* Ag6InSn (Pmm2): AM05 electronic density of states near the Fermi level (within about 0.4 eV) 0.308 states/eV per atom
* MgAg (R-3m), Zn substituting for Mg, 6.25% Zn: GGA-PBE electronic density of states near the Fermi level (within about 0.4 eV) 0.310 states/eV per atom
* ordered In0.5Ga0.5P0.5Sb0.5 (R3m, no. 160): PBEsol+D3(BJ) electronic density of states near the Fermi level (within about 0.4 eV) 0.155 states/eV per atom
* Ge2Si2C (R3m), Ga substituting for Si (site 1 of 4), 25% Ga: GGA-PBEsol electronic density of states near the Fermi level (within about 0.4 eV) 0.208 states/eV per atom
* BaAl4 (I4/mmm), K substituting for Ba, 1 in 5: GGA-PBEsol electronic density of states near the Fermi level (within about 0.4 eV) 0.280 states/eV per atom
* Co2AgPd (P2/m, no. 10): GGA-PBE electronic density of states near the Fermi level (within about 0.4 eV) 1.157 states/eV per atom, spin polarisation near the Fermi level -75.79 %, largest single-site spin moment (m_max) 1.888 Bohr magnetons
* Al6N3As2P (P31m, no. 157): LDA electronic density of states near the Fermi level (within about 0.4 eV) 0.082 states/eV per atom, energy of mixing ΔE_mix (reference states: Al2NP and Al2NAs, both in space group P3m1) 1.527 meV/atom
* A15 trivanadium silicide, point defect Mo_V, site fraction 1/24: r²SCAN electronic density of states near the Fermi level (within about 0.4 eV) 1.145 states/eV per atom
* ordered Sn0.5Ge0.5 (R-3m, no. 166), point defect Ga_Sn, site fraction 1/14: GGA-PBE electronic density of states near the Fermi level (within about 0.4 eV) 0.148 states/eV per atom
* Zr2Rh4AlPb (R-3m, no. 166), point defect Ta_Zr, site fraction 1/8: GGA-PBEsol electronic density of states near the Fermi level (within about 0.4 eV) 0.562 states/eV per atom
* Si5C3Ge2 (Cm, no. 8): GGA-PBEsol electronic density of states near the Fermi level (within about 0.4 eV) 0.169 states/eV per atom
* Hf3WC4 (R-3m, no. 166), point defect Vac_C^{0} (next to 6 Hf), 32-atom supercell: GGA-PBE electronic density of states near the Fermi level (within about 0.4 eV) 0.258 states/eV per atom
* CoAu3 (Pm-3m, no. 221): LAK (remark: not the ground state; doubtful) electronic density of states near the Fermi level (within about 0.4 eV) 0.364 states/eV per atom, spin polarisation near the Fermi level -23.52 %
* MgSc7 (P-6m2, no. 187): LDA (remark: doubtful) electronic density of states near the Fermi level (within about 0.4 eV) 1.655 states/eV per atom
* CuCr2S4 (copper thiochromite) (I41/amd, no. 141), point defect Vac_Cr^{0}, 28-atom supercell: GGA-PBEsol electronic density of states near the Fermi level (within about 0.4 eV) 0.489 states/eV per atom, spin polarisation near the Fermi level 67.94 %, total magnetic moment per cell 14.56 Bohr magnetons, largest single-site spin moment (m_max) 2.716 Bohr magnetons
* Ag3Cd (P63/mmc, no. 194), point defect Vac_Cd^{0}, 24-atom supercell: r²SCAN+D3(BJ) (remark: doubtful) electronic density of states near the Fermi level (within about 0.4 eV) 0.296 states/eV per atom
* TiHf2C2N (I4mm, no. 107), point defect Vac_Hf^{0} (next to 5 C and 1 N), 30-atom supercell: RPBE electronic density of states near the Fermi level (within about 0.4 eV) 0.261 states/eV per atom
* NbSn2 (Fddd, no. 70): LDA electronic density of states near the Fermi level (within about 0.4 eV) 0.528 states/eV per atom
* CdSe (cadmium(II) selenide) (Fm-3m, no. 225): GGA-PBE (remark: doubtful) electronic density of states near the Fermi level (within about 0.4 eV) 0.158 states/eV per atom
* TaNbC2 (R-3m): optB88-vdW electronic density of states near the Fermi level (within about 0.4 eV) 0.342 states/eV per atom
* CaF2-type cobalt disilicide, point defect Ni_Co, site fraction 1/8: LAK electronic density of states near the Fermi level (within about 0.4 eV) 0.296 states/eV per atom
* PbGe (F-43m, no. 216): r²SCAN electronic density of states near the Fermi level (within about 0.4 eV) 0.154 states/eV per atom
* BaTaO3 (Pm-3m), Nb substituting for Ta, 25% Nb: SCAN electronic density of states near the Fermi level (within about 0.4 eV) 0.246 states/eV per atom
* ordered Sn0.25Ge0.75 (P63mc, no. 186), point defect Ga_Ge (next to 3 Ge and 1 Sn), 16.7% Ga doping: r²SCAN electronic density of states near the Fermi level (within about 0.4 eV) 0.262 states/eV per atom
* ordered Zr0.5Ti0.5Se1.5S0.5 (Amm2, no. 38): GGA-PBEsol electronic density of states near the Fermi level (within about 0.4 eV) 0.252 states/eV per atom
* Ga2AsI (Cm, no. 8): r²SCAN+rVV10 electronic density of states near the Fermi level (within about 0.4 eV) 0.158 states/eV per atom
* Mn3As2 (C2/m, no. 12): GGA-PBE electronic density of states near the Fermi level (within about 0.4 eV) 0.899 states/eV per atom, spin polarisation near the Fermi level -9.65 %, largest single-site spin moment (m_max) 2.899 Bohr magnetons [experimental value: ordered moment 4.48 μB (for Mn, give or take 0.13, the largest of four Mn sites, at 3 K, by neutron diffraction, on a powder)]
* HfTaC2 (P4/mmm, no. 123), point defect P_C (next to 2 Hf and 4 Ta), site fraction 1/16: r²SCAN electronic density of states near the Fermi level (within about 0.4 eV) 0.228 states/eV per atom
* W4Ge3Si5 (Cm), neutral H interstitial, 36-atom cell: r²SCAN electronic density of states near the Fermi level (within about 0.4 eV) 0.145 states/eV per atom
* TiTaAl6 (Cmmm, no. 65), point defect Ti_Ta^{0}, 32-atom supercell: r²SCAN electronic density of states near the Fermi level (within about 0.4 eV) 0.327 states/eV per atom
* ordered Hf0.25Ti0.75Si (Pm, no. 6), point defect Sc_Hf, site fraction 1/4: r²SCAN electronic density of states near the Fermi level (within about 0.4 eV) 0.360 states/eV per atom
* antiperovskite La3AlC: GGA-PBE electronic density of states near the Fermi level (within about 0.4 eV) 0.783 states/eV per atom